Sc3C (P-3m1) | r2SCAN meta-GGA | calculated band gap 0.00 eV
Sr8CdMn3Ge8O4S24 (I-4) | r2SCAN meta-GGA (remark: the magnetic order is undecided) | largest atomic moment 4.19 μB | magnetisation 0.05 T | lead of parallel spins over the best other order -8 meV per magnetic atom
IrZn (Pm-3m) | r2SCAN meta-GGA | density 15.81 g/cm³ | cohesive energy 4.47 eV/atom | states at Fermi level 0.788 per eV per atom
BaCa26(O2)27 (I4/mmm) | r2SCAN meta-GGA | energy of formation -2.07 eV/atom
MgPd5Te(113) (P4/mmm) | r2SCAN meta-GGA | surface energy 1.19 J/m2
Zr3TaN2 (Cmcm) | r2SCAN meta-GGA | density 8.70 g/cm³ | energy above competing phases 83 meV/atom | cohesive energy 7.03 eV/atom | states at Fermi level 0.37 per eV per atom
Ti2MoIr (Fm-3m) | DFT-LDA | density 11.08 g/cm³ | energy above competing phases -39 meV/atom | states at Fermi level 0.93 per eV per atom
KNa2CuO2(110) (I4mm) | r2SCAN+rVV10 (remark: may be polar) | surface energy 1.00 J/m2
kagome-staircase Mn3V2O8 | HSE06 hybrid DFT | calculated least direct gap 3.07 eV
Na2ZnNb(PO4)3 (Cc), gap: HSE06, wavelength: 589, thickness: 500 | r2SCAN with independent particles and HSE06's gap, at 589 nm | refractive index at 589 nm, if that lies below the direct gap 1.76 | birefringence at 589 nm, if that lies below the direct gap 0.016
Zn15Be16GeSe32 (I-4), no spin | B3LYP | calculated band gap 2.58 eV
CBrF3 (P21/c) | r2SCAN+rVV10 | volume 16.8 Å³/atom; vs experiment: volume 17.63 Å³/atom (2 K, diffraction)
CaLa4N4 (I4/m), face: (0 0 1) | r2SCAN+rVV10 | share of the equilibrium shape on {001} 3 %
Y4Te2Se (R-3m) | r2SCAN meta-GGA (remark: the magnetic order is undecided) | net moment 0.19 μB/atom
ThAu2Si2 (I4/mmm) | r2SCAN meta-GGA | shear modulus 53 GPa | Young's modulus 140 GPa
LaCu2Sb2 (Cmcm) | RPBE (remark: −0.49 eV on another face) | adsorption energy of H by RPBE -0.288 eV
Ni5GeP(100) (P4/mmm), no spin | r2SCAN meta-GGA | surface energy 1.85 J/m2
LuPt (Pnma) | r2SCAN meta-GGA | volume 20.7 Å³/atom
Tc5Si3 (I4/mcm) | DFT (PBEsol) | bulk modulus 283 GPa
Mn3CoSi4(01-12) (R3) | r2SCAN meta-GGA | surface energy 1.78 J/m2
Ba4In6O13 (Iba2) | r2SCAN meta-GGA | volume 15.8 Å³/atom; vs experiment: volume 15.51 Å³/atom (diffraction)
Be2SnGeAs4 (I-4), anion: As | r2SCAN meta-GGA | energy of hydrolysis to AsH3 -2.23 eV per H₂O
ScZrN2 (P4/mmm) | r2SCAN meta-GGA | elongation of the equilibrium shape 1.04 | flatness of the equilibrium shape 1 | share of the equilibrium shape on its main form of face 68 % | mean surface energy of the equilibrium shape 1.516 J/m² | formation energy of a 5 nm particle -1.941 eV per atom | sphericity of the equilibrium shape 0.81
MgMn8Si10O30 (P1) | r2SCAN+U (remark: the magnetic order is undecided) | largest atomic moment 4.27 μB | magnetisation 0.21 T | lead of parallel spins over the best other order -2 meV per magnetic atom
Al3O3N (R-3m) | r2SCAN+rVV10 | density 3.75 g/cm³ | energy above competing phases 58 meV/atom | cohesive energy 6.34 eV/atom; vs experiment: Al3O3N (cubic, Fd-3m): density 3.78 g/cm³ (calculated from lattice parameter)
Ba2CdTe3 (Pnma) | derived from a search for surface states (r2SCAN+rVV10) (remark: may differ on a face or cut of like energy) | share of the crystal's semilocal gap that the face keeps 95 %
Na2TeO4 (Pbcn) | r2SCAN+rVV10 | bulk modulus 76 GPa
Sb4As2Se3(20-3) (C2/m) | r2SCAN+rVV10 | surface energy 0.29 J/m2
tetragonal CdP2, Cu interstitial | r2SCAN, against HSE06's band edges | defect's donor level, below the conduction-band bottom 0.75 eV | defect's acceptor level, above the valence-band top 1.39 eV | defect's deepest level, from the nearer band edge 0.75 eV
Hf2TiSi2 (P4/mbm) | DFT (PBEsol) | volume 16.8 Å³/atom
NpH3CPO5 (P-1) | r2SCAN+rVV10 | density 4.21 g/cm³ | energy above competing phases 210 meV/atom | cohesive energy 5.22 eV/atom
MgPd7As2 (I4/mmm) | r2SCAN meta-GGA | bulk modulus 148 GPa